First-principles data

PBEsol predicts that orthorhombic ordered Hf0.25Zr0.75O2 (Pmm2) (+1% biaxial strain in the (100) plane) has a hole mass (harmonic mean over directions) of 1.196 m_e, an energy relative to the unstrained cell of 1.740 meV/atom and a mean in-plane stress, positive in tension of 2.827 GPa.

SevenNet-0 (machine-learned potential) predicts that LaScTa2O8 (Cm) (-1.5% uniaxial strain along [001]) has an energy relative to the unstrained cell of 1.279 meV/atom and a uniaxial stress, positive in tension of -1.978 GPa.

PBEsol predicts that monoclinic GeIn2O7Si (Cm) has an electron effective mass of 0.29 electron masses.

LDA predicts that D022 VAl3 (I4/mmm) (+3.6% biaxial strain in the (001) plane) has a lowest optical phonon at the zone centre (negative if imaginary) of 209.9 cm⁻¹.

SevenNet-l3i5 (machine-learned potential) predicts that In3ScN4 (P3m1) has a formation energy of -0.37 eV per atom.

PBE gives tetragonal Al4CuRh (I422) (-1% uniaxial strain along [110]) a lattice constant a of 6.022 Å, a lattice constant c of 5.071 Å, a density of 4.956 g/cm³, a mean distance to the nearest neighbour of 2.568 Å, a shortest distance from Rh to its first shell of neighbours of 2.535 Å and a longest distance from Rh to its first shell of neighbours of 2.593 Å.

PBE gives Hf2Ta3CrC6 (Cm) a formation energy of -0.61 eV per atom.

PBEsol gives Nb4CN3 (Imm2) (+3.6% uniaxial strain along [010], other dimensions held) a mean distance to the nearest neighbour of 2.250 Å, a shortest distance from C to its first shell of neighbours of 2.247 Å and a longest distance from C to its first shell of neighbours of 2.252 Å.

PBEsol gives vacancy-ordered double perovskite K2PtBr6 (Fm-3m) (+1.5% biaxial strain in the (001) plane) a volume of 29.0 Å³ per atom. Measurements on unstrained K2PtBr6 (Fm-3m) find a volume of 30.80 Å³/atom (diffraction).

rev-vdW-DF2 gives hexagonal SSeSnZn (P-6m2) a formation energy of -0.48 eV per atom.

MACE-MPA-0 (machine-learned potential) gives tetragonal Cs2LaO8Ta2 (P4/mmm) (remark: without LO-TO splitting) a highest zone-center phonon of 843 cm⁻¹.

PET-MAD-S 1.6 (machine-learned potential) predicts that h-BN (remark: doubtful: it includes the strain energy of another functional's geometry) has a formation energy of -1.40 eV per atom. Experiment gives BN (P63/mmc) a formation enthalpy of -253.9 kJ/mol, or -1.316 eV/atom (hexagonal, 298 K).

PET-OMat-S (machine-learned potential) gives a sheet of LiBr (+0.8% biaxial strain in its plane) (remark: without LO-TO splitting) a highest zone-center phonon of 307 cm⁻¹.

HSE03 gives trigonal In4S2SeTe (P3m1) (+1.5% biaxial strain in the (0001) plane) (remark: doubtful: the step to a band edge, which was taken from another method's bands, may not hold here) a computed smallest direct gap of 0.586 eV.

PBEsol predicts that orthorhombic MoN4Zr3 (Cmmm) (at 3 GPa) has a volume of 11.2 Å³ per atom.

PBE+D3(BJ) gives tetragonal Br2CdHgI2 (P-4m2) (+0.5% uniaxial strain along [110]) a mean transverse strain of -0.227 %.